Compound  Space group  Case  Theory  Remark  Result  lab value
ZnAgPdBa  R3m  (112̄0) face, 4.5 Å slab  rev-vdW-DF2  -  work function 3.5 eV  -
Cu3Au-type Pt₃Ti  -  Zn_Ti, 1 of 8 replaced  optB86b-vdW  doubtful  D(E) averaged from about 0.4 eV below to about 0.4 eV above E_F 0.480 states/eV per atom  -
Lu4Rh7Ge6  Im-3m  neutral Lu interstitial, 34-atom cell, from the pure elements  MS1  doubtful: it includes the strain energy of another functional's geometry  formation energy E_f 4.0 eV  -
Al₃Cu₄Ag  P3m1  (112̄0) face, 4.1 Å slab  r2SCAN  -  E_surf 1.3 J/m²  -
SrRbCl₃  Pnma  (0 0 1) face, 15.2 Å slab  HSE06  -  electron affinity χ 1.7 eV  -
orthorhombic diantimony trisulfide  -  Pd_Sb (5-fold site), 1 of 16 replaced  rVV10  -  computed maximum gap around the Fermi energy 0.392 eV; computed energy of the lowest unoccupied state relative to the highest occupied state 0.392 eV  undoped Sb2S3 (stibnite, Pnma): band gap 1.72 eV
SnZn₂SiN₄  Pmn2₁  (1 1 0) face, 8.4 Å slab  TASK  -  electron affinity χ 3.2 eV  -
Fe₈ReCo₇  Cmmm  middle dopant–dopant configuration  r2SCAN  doubtful  pair interaction energy (negative = attractive) 0.016 eV  -
CsGaBr4  Pnma  neutral Cs vacancy, 24-atom cell  DD-RSH-CAM  doubtful: differences from other cells or methods may come from unequal k-meshes, smearings or other settings  net magnetic moment of the simulation cell (spin only) 1 μB; largest on-site spin moment 0.205 μB  -
Sn₂Ga₂In₃  C2/m  (1 0 0) face, 15.3 Å slab  r²SCAN+SOC  doubtful  work function 4.0 eV  -
ZrTiNi2Ge4  P4mm  Bi substituting for Ge (site 1 of 3), 1 in 16  PBEsol  -  substitutional energy 1.6 eV  -
CoMnTi₄  P2/m  -  HSE06  -  computed band gap 0.0 eV  -
ZnLaSi  P6̄m2  (112̄0) face, 23.0 Å slab  HSE06  -  work function 3.3 eV  -
thorium nitride fluoride  R3̄m  (101̄0) face, 4.6 Å slab  r2SCAN  -  computed minimum direct band gap 1.547 eV  bulk ThNF (R-3m): band gap 3.0 eV (approximate experimental value)
Co₆LiGe₆  P3̄1m  -  r2SCAN  -  D(E) averaged from about 0.4 eV below to about 0.4 eV above E_F 0.712 states/eV per atom  -
GaIn₂P₂Sb  I4̄m2  -  r²SCAN+rVV10  -  formation energy -0.3 eV/atom  -